First-principles data

r²SCAN run on Na14Mn2O9 (P-3) finished: density = 2.72 g cm⁻³, energy relative to competing phases = 19 meV atom⁻¹, cohesive energy of the solid = 3.36 eV/atom
r²SCAN+rVV10 run on HAsO3 (Cc) finished: cell volume per atom = 9 Å³/atom
r²SCAN run on sodium silanide (NaSiH3) (Cm, #8) finished: cell volume per atom = 15 Å³/atom
PBE run on CoMn2 (I4/mmm, #139) finished: formation energy per atom = 0.0 eV/atom
HSE06 run on CuPS (Pnma) finished: calculated minimum direct band gap = 0.73 eV
PBE run on BaHf(BO3)2 (R-3) finished: density = 5.37 g cm⁻³, energy relative to competing phases = -32 meV atom⁻¹, cohesive energy of the solid = 6.91 eV/atom
HSE06 run on F2N3P2Rb (P31m, #157) finished: calculated E_gap = 6.6 eV
r²SCAN+U run on almandine (Al2Fe3O12Si3) finished: cell volume per atom = 10 Å³/atom [expt.: volume = 9.57 Å³/atom (293 K, diffraction)]
r²SCAN run on lithium barium phosphate (LiBaPO4) (P31c, #159) finished: compression modulus = 73 GPa
r²SCAN run on Co3H3Ni4 (R3, #146) finished: calculated E_gap = 0.0 eV
PBE run on AlB2Fe2 (P4/mbm, #127) finished: total magnetic moment per atom = 0.6 Bohr magnetons per atom [expt.: FeAl0.5B (alloy, Cmmm): saturation moment per atom = 0.488 μB (5 K, SQUID saturation magnetization)]
r²SCAN run on NpRh2Si2 (I4/mmm, #139) finished: cell volume per atom = 17 Å³/atom